Task: estimate the MACE-MPA-0 (machine-learned potential) result for cassiterite (stannic oxide).
Answer: mean atomic volume 12.5 A^3/atom
In the lab, it shows a volume of 11.92 Å³/atom (diffraction).

Task: estimate the SevenNet-0 (machine-learned potential) result for tetragonal barium rhodium gallium arsenide (BaRh2GaAs) [I4mm] (-1% biaxial strain in the (100) plane).
Answer: min. optical phonon freq. at Γ (imag. as negative) 59.12 cm⁻¹

Q: What does OFR2 give for tetragonal potassium zinc oxide (K2ZnO2) [I4/mmm] (remark: doubtful)?
A: The hole effective mass (harmonic mean over directions) is 2.533 m0.

Q: What does PET-MAD-S 1.6 (machine-learned potential) give for cubic Zr2C [Fd-3m]?
A: The mean atomic volume is 17.8 A^3/atom.

Task: estimate the r2SCAN meta-GGA result for orthorhombic barium oxide (BaO3) [Aea2] (at 2.5 GPa).
Answer: cell length a 5.713 Å, b-axis length 7.235 Å, cell length c 6.203 Å, theoretical density 4.801 g cm⁻³, mean distance to the closest neighbouring atom 1.749 Å and minimum first-shell distance around Ba 2.667 Å

Task: estimate the DFT (PBEsol) result for rhombohedral Ga4BP4Sb [R3m] (at 6 GPa) (remark: without LO-TO splitting).
Answer: highest phonon wavenumber at q = 0 (without LO–TO splitting) 564 cm⁻¹

Q: What does PBEsol+DMFT give for orthorhombic intermetallic NbGa [Cmcm]?
A: The maximum PM-phase persistent d-shell moment is 0.083 μ_B, the max. instantaneous d moment is 1.731 μ_B and the effective mass enhancement is 1.106.

Task: estimate the SevenNet-0 (machine-learned potential) result for triclinic strontium zirconium lead oxide (Sr4ZrPb3O12) [P-1].
Answer: mean atomic volume 15.1 A^3/atom

Q: What does r2SCAN meta-GGA give for rhombohedral titanium vanadium carbide (TiV2C2) [R-3m]?
A: The mean density of states in a window of roughly ±0.2 eV centred on EF is 0.334 states/eV per atom.

Q: What does TPSS give for Ti3Zr [Pmm2]?
A: The computed energy gap is 0.00 eV.
Experimentally, Ti0.75Zr0.25 (alloy, α (hcp), P63/mmc) has a band gap of 0 eV (a metal, no gap).

Q: What does DFT (PBEsol) give for tetragonal intermetallic In2NiCu [P4/mmm] (on the lattice of Mg2NiCu)?
A: The resistivity–mean free path product in the basal plane is 10.71 10⁻¹⁶ Ω m² and the ρ0λ along c is 12.11 10⁻¹⁶ Ω m².

Task: estimate the DFT-LDA result for Zn6S3Se2Te [P-4m2].
Answer: mean atomic volume 21.0 A^3/atom

Task: estimate the r2SCAN meta-GGA result for cubic intermetallic MgYPdAu [F-43m] (remark: without LO-TO splitting).
Answer: highest phonon wavenumber at q = 0 (without LO–TO splitting) 221 cm⁻¹

Q: What does r2SCAN meta-GGA give for orthorhombic Sr3AsSb [Pmmn]?
A: The hole effective mass (harmonic mean over directions) is 0.934 m0.

Q: What does LAK give for hexagonal Sc2NS [P63/mmc] (remark: doubtful: it includes the strain energy of another functional's geometry)?
A: The E_form is -2.02 eV atom⁻¹.

Task: estimate the SevenNet-0 (machine-learned potential) result for hexagonal W (tungsten) [P6/mmm].
Answer: mean atomic volume 16.3 A^3/atom
Experimentally, W (Im-3m) has a volume of 15.85 Å³/atom (diffraction).

Q: What does r2SCAN meta-GGA give for trigonal Mg3Zn3S4Se2 [P3m1]?
A: The me* is 0.21 m0.

Task: estimate the DFT (PBEsol) result for hexagonal titanium niobium carbide (TiNbC2) [P-6m2].
Answer: E_form -0.56 eV atom⁻¹

Task: estimate the DFT (PBEsol) result for tetragonal Be2PAt [I-42d].
Answer: Debye temperature ΘD from the average sound velocity 312.0 K

Q: What does SevenNet-0 (machine-learned potential) give for tetragonal intermetallic TaVIr6Al4 [I4/mmm] (+2.4% uniaxial strain along [001], other dimensions held)?
A: The min. optical phonon freq. at Γ (imag. as negative) is 18.95 cm⁻¹.

Task: estimate the HSE06 hybrid DFT result for hexagonal intermetallic InZrAg [P63/mmc] (on the lattice of MgZrAg).
Answer: mean density of states in a window of roughly ±0.2 eV centred on EF 0.545 states/eV per atom

Q: What does PET-OMat-S (machine-learned potential) give for PtAl7 [C2/m]?
A: The bulk modulus K is 88 GPa.

Q: What does HSE06 hybrid DFT give for tetragonal Pb2CdSSe2 [I4mm]?
A: The mean atomic volume is 26.6 A^3/atom.

Task: estimate the PET-OMat-S (machine-learned potential) result for MnP-type tungsten phosphide [Pnma] (+1% biaxial strain in the (010) plane).
Answer: mean atomic volume 14.8 A^3/atom
Measurements on unstrained WP (Pnma) find a volume of 14.39 Å³/atom (diffraction).